DFT results

Calculations on SnGeSi [Imm2] (under uniaxial strain of +1% in the [100] direction) with r2SCAN yield a lattice constant a of 4.173 Å, a lattice constant b of 4.163 Å, a lattice constant c of 17.74 Å, a density of 4.729 g/cm³, a mean distance to the nearest neighbour of 2.506 Å and a shortest distance from Ge to its first shell of neighbours of 2.468 Å.

With PBEsol, we obtain for La2Au4GaSb [R-3m] (under biaxial strain of +1.2% in the (10-10) plane) a volume of 22 Å³ per atom.

With PBEsol, we obtain for B2 ZrRu [Pm-3m] (under biaxial strain of -1.2% in the (001) plane) a density of states within about 0.2 eV of the Fermi level of 0.315 states/eV per atom, a mean Fermi velocity of 6.970 10⁵ m/s, an energy relative to the unstrained cell of 5.812 meV/atom and a mean in-plane stress, positive in tension of -4.715 GPa.

Calculations on Li5PS4Cl2 [Amm2] (+1% biaxial strain in the (001) plane) with PBE yield a calculated band gap of 2.8 eV.

Calculations on TaTiCN [R3m] with revPBE yield a volume of 11 Å³ per atom.

Calculations on AlInAu2Sb4 [P222] with WC yield a density of states within about 0.2 eV of the Fermi level of 0.505 states/eV per atom.

Calculations on CsAgF3 [I4/mcm] (under biaxial strain of +2.4% in the (001) plane) with MS2 yield a density of states within about 0.2 eV of the Fermi level of 0.211 states/eV per atom.

With MS2, we obtain for AgCu3Ni2Sn2 [R3m] (at 10 GPa) a calculated band gap of 0.0 eV.

Calculations on La2TiCoS6 [Fm-3m] with r2SCAN (remark: doubtful) yield a net magnetic moment of 0.1 μB per atom.

Calculations on Ru3Co2Ga5 [R-3m] (+1.5% biaxial strain in the (0001) plane) with SevenNet-0 (machine-learned potential) yield a volume of 14 Å³ per atom.

With HSE06@PBE, we obtain for anatase HfO2 a calculated smallest direct gap of 6.572 eV. Measurements on HfO2 (phase not stated) find a smallest direct gap of 5.9 eV.

With TPSS, we obtain for NbWS3Te [P3m1] (-3% biaxial strain in the (0001) plane) a calculated band gap of 0.0 eV.

Calculations on In4PAs2Sb [P3m1] with optB88-vdW yield a calculated band gap of 0.0 eV.

With PBEsol, we obtain for Sr2RuNbO6 [I4/m] (remark: doubtful: it includes the strain energy of another functional's geometry) a formation energy of -2.5 eV per atom.

With MACE-MPA-0 (machine-learned potential), we obtain for Cd6TeS3Se2 [Cm] (under biaxial strain of +1% in the (001) plane) an energy relative to the unstrained cell of 1.010 meV/atom and a mean in-plane stress, positive in tension of 0.555 GPa.

With SevenNet-0 (machine-learned potential), we obtain for NaMnP [P4/nmm] a volume of 17 Å³ per atom.

With PBEsol, we obtain for Li [Im-3m] a volume of 20 Å³ per atom. In experiments on Li (Im-3m), the volume is 21.63 Å³/atom (293 K, diffraction).

Calculations on Ge5SnN8 [Pm] with PBE yield a lowest optical phonon at the zone centre (negative if imaginary) of 85.08 cm⁻¹.

With SevenNet-0 (machine-learned potential), we obtain for WC-type NbN [P-6m2] (+2.25% biaxial strain in the (0001) plane, other dimensions held) a lowest optical phonon at the zone centre (negative if imaginary) of 459.6 cm⁻¹.

Calculations on vacancy-ordered double perovskite Cs2SnBr6 [Fm-3m] with PET-OMat-S (machine-learned potential) yield a lowest optical phonon at the zone centre (negative if imaginary) of 19.40 cm⁻¹.

Calculations on Pd3AgCoIn [P3m1] with LDA (VWN) yield a density of states within about 0.2 eV of the Fermi level of 1.270 states/eV per atom, a spin polarisation near the Fermi level of -72.18 % and a largest spin moment on one atom of 1.879 μB.

Calculations on ZrNbGeSi [R3m] with PBE yield a density of 6.318 g/cm³, a mean distance to the nearest neighbour of 2.616 Å, a lattice constant a of 3.714 Å, a lattice constant c of 18.80 Å and a mean distance from the Ge site to its 6 nearest neighbours of 2.694 Å.

Calculations on MgMn2Se3 [Cmcm] (ε_biax = +3% in the (001) plane, all other strains zero) with PBE yield a calculated smallest direct gap of 0.785 eV.

Calculations on Hf4ZrN5 [R-3m] (under biaxial strain of +1% in the (010) plane) with AM05 yield a volume of 12 Å³ per atom.

Calculations on BAl3As4 [Amm2] (under biaxial strain of +1.5% in the (100) plane) with PBEsol yield a volume of 21 Å³ per atom.

Calculations on Ba8Sb4OH2 [I4/mmm] (-2.4% biaxial strain in the (001) plane) with PBEsol yield a hole mass (harmonic mean over directions) of 0.202 m_e, an energy relative to the unstrained cell of 10.78 meV/atom and a mean in-plane stress, positive in tension of -2.233 GPa.

With HSE06@PBE, we obtain for SnSSe [Cm] (under biaxial strain of +0.8% in the (001) plane) a calculated band gap of 1.4 eV. Measurements on SnSSe (alloy, P-3m1) find a band gap of 1.59 eV (nanostructure, diffuse reflectance).

With GW (G0W0 from PBE), we obtain for 1T-HfSe2 [P-3m1] a calculated smallest direct gap of 2.087 eV. As measured, it has a smallest direct gap of 2.02 eV (1T, reflectivity).

With PBE, we obtain for TiSiC2 [P63mc] a formation energy of -0.1 eV per atom.

With GW (G0W0 from PBE), we obtain for cubic CaZrO3 [Pm-3m] a calculated smallest direct gap of 5.337 eV.

Calculations on AuCu2 [P-3m1] (-3% axial strain along [0001] at fixed cross-section) with LDA yield a calculated band gap of 0.0 eV.

With r2SCAN, we obtain for PbBi2RuO6 [Pmm2] (at 12 GPa) a volume of 14 Å³ per atom.